Computed values

As measured, CaMoO4 (I41/a) has a refractive index of 1.97 (powellite, at 589 nm, anisotropic crystal) and a size of the birefringence of 0.011 (powellite, at 589 nm). According to LDA, scheelite-type CaMoO4 (#88) (remark: of the electrons alone, at long wavelengths) has a refractive index of 2.06 and a birefringence of 0.0161. Experiment gives CeO2 (Fm-3m) a refractive index of 2.4. According to r²SCAN, ceria (CeO2) (after r2SCAN+rVV10 structural relaxation) (remark: of the electrons alone, at long wavelengths) has a refractive index of 2.63 and a birefringence of 0.000. Experiment gives Ca2ZnSi2O7 (P-421m) a refractive index of 1.657 (at 589 nm, along c). At the r²SCAN level, melilite-type Ca2ZnSi2O7 (geometry optimized at the r²SCAN-D4 level) (remark: of the electrons alone, at long wavelengths) shows a refractive index of 1.70 and a birefringence of 0.00920. Experiment gives KClO4 (Pnma) a refractive index of 1.4717. At the r2SCAN0 level, KClO4 (#62) (remark: of the electrons alone, at long wavelengths) shows a refractive index of 1.45 and a birefringence of 0.00310.